First-principles data

crystal	space group	system	observed	theory	result
Ni$_9$Sn	#65	-	-	r²SCAN	E$_f$ -0.02 eV/atom
Co$_6$NiRh	#225	-	-	r²SCAN	calculated energy band gap 0.00 eV
Cr$_2$NCl$_3$	#11	-	-	r²SCAN+U	calculated minimum direct band gap 0.29 eV
Rb$_2$KAlF$_6$	#225	-	-	HSE06	calculated minimum direct band gap 8.90 eV
Rb$_3$FeCl$_5$	#97	-	-	r²SCAN+U+rVV10	density ρ 3.05 g/cm^3; E$_{compound}$ − E$_{competing}$ phases 15 meV/atom
Cs2MgMnF6	P-6m2	-	-	r²SCAN+U	atomic volume 16.5 Å^3/atom
Na$_2$NiO$_2$	#36	-	volume 11.84 Å³/atom (diffraction)	PBEsol	atomic volume 11.7 Å^3/atom
CsK$_2$Au$_3$Sb$_2$	#166	-	-	r²SCAN	E$_f$ -0.57 eV/atom
Na3GaH6	Cc	-	-	HSE06	calculated energy band gap 4.77 eV
Cs$_2$Tl$_4$Se$_3$	#2	-	-	r²SCAN+rVV10	bulk modulus K 17 GPa
Cs$_2$CdGeS$_4$	#5	-	-	PBE	magnetic moment per atom 0.00 Bohr magnetons per atom
B33 ZrPt	-	without spin polarization	ZrPt (Cmcm): band gap 0 eV (a metal, no gap)	r²SCAN	calculated energy band gap 0.00 eV